Simulation summary

V4Pt5Au in P4/mmm, 197Au Mössbauer spectrum by r2SCAN => quadrupole splitting (Au) 1.05 mm/s, field gradient Vzz (Au) 9.85 ×10²¹ V/m², field gradient's asymmetry (Au) 0.00
As1 Ir1 Ni1 O6 in P-31c by r2SCAN+U => quadrupole coupling size (Ir) 76.2 MHz, highest NQR line (Ir) 38.1 MHz
PrCrO4 in I41/amd by r2SCAN+U shifted to the HSE06 gap => refractive index at long wavelengths 2.02, electronic permittivity 4.08, refractive index at 589 nm 2.09, birefringence at long wavelengths 0.136, birefringence at 589 nm 0.122, onset of direct absorption at 1 per μm 2.35 eV
ScIrPdGa in I-4m2 by r2SCAN => quadrupole coupling size (Ir) 145 MHz, highest NQR line (Ir) 72.5 MHz
Ni1 Pt1 in I4/mmm by r2SCAN with spin–orbit coupling => magnetic anisotropy constant 0.36 MJ/m³, magnetic anisotropy energy 0.059 meV per magnetic atom
Ir2 Mg8 Rh1 in Immm by r2SCAN => field gradient's asymmetry (Rh) 0.57, field gradient Vzz (Ir) -9.02 ×10²¹ V/m², field gradient's asymmetry (Ir) 0.76, quadrupole coupling size (Ir) 178 MHz, highest NQR line (Ir) 97.2 MHz
Cu1 Ir1 O4 Zn1 in Imma by r2SCAN => states at Fermi level with spin-orbit coupling 0.09 per eV per atom
Mo1 Pt1 Rh1 in I4mm by r2SCAN => field gradient Vzz (Mo) -0.39 ×10²¹ V/m², quadrupole coupling size (Mo) 0.209 MHz, highest NQR line (Mo) 0.063 MHz
Ni5 Pt2 Rh5 in C2/m by r2SCAN => field gradient Vzz (Pt) 1.29 ×10²¹ V/m², field gradient's asymmetry (Pt) 0.78
PdTe on InGaAs2(001) by r2SCAN => interface energy 0.54 J/m²
Ca4 Fe1 Ga3 O10 in P21/c by r2SCAN => slowest magnon speed 0.17 km/s
Cu2O2F in C2/c by HSE06 => calculated band gap 0.9 eV
Ag1 In3 P2 Se2 in P-4m2, Ag-site Gd, growth conditions most conducive to defect formation by r2SCAN+rVV10 with HSE06 band edges (remark: further charges may be stable) => formation energy with Fermi level in mid gap 1.22 eV
Ca1 Fe1 Ru1 Si2 in I-4m2 by r2SCAN => Curie temperature 182 K, mean field temperature 202 K, Curie Weiss temperature 202 K, magnon bandwidth 65 meV
Ca1 O4 V2 in P21/c by r2SCAN => Neel temperature 94 K, mean field temperature 237 K, Curie Weiss temperature -33 K, magnon bandwidth 89 meV, fastest magnon speed 13 km/s, slowest magnon speed 3.6 km/s [measured: Ca1 O4 V2 (Pnma): Curie-Weiss temperature = -418 K (from the magnetic susceptibility, on a single crystal); Ca1 O4 V2 (calcium ferrite type, Pnma): Néel temperature = 78 K (sample dependent, probably through Ca deficiency)]
monolayer BiOI on Bi(01-12) by r2SCAN+rVV10 => spacing 3.599 Å